First-principles data

Compound; Symmetry; Theory; Theoretical band gap [eV]; experiment
Ag2GeS3; Cc; GW (G0W0 from r²SCAN); 1.75; Ag2GeS3 (Cmc21): band gap = 1.98 eV (optical absorption edge)
CaIn2PaTe4; P2/m; r²SCAN+rVV10; 0.38; -
strontium calcium silver phosphide (SrCaAg2P2); P-3m1; GW (G0W0 from r²SCAN); 0.97; -
Ba(O2)3; C2/c; GW (G0W0 from r²SCAN); 1.57; -
rhombohedral Bi2Se3; -; HSEsol; 0.77; band gap = 0.3 eV (rhombohedral, single crystal)
AgCuCdGeSe4; I-4; GW (G0W0 from HSE06); 1.13; -
LaAsO3; P2_1/m; GW (G0W0 from r²SCAN); 4.67; -
lead zirconium titanium oxide (Pb4Zr3TiO12); I4mm; GW (G0W0 from r²SCAN); 3.61; -
cesium plutonium sulfide (Cs2Pu3S6); C2/m; hybrid DFT (HSE06); 0.88; -
protactinium manganese hydride (PaMnH5); Immm; hybrid DFT (HSE06); 0.35; -
La2CuSbS5; Ima2; GW (G0W0 from r²SCAN); 2.43; band gap = 2.06 eV
cubic perovskite AgZnF3; -; GW (G0W0 from r²SCAN); 5.50; -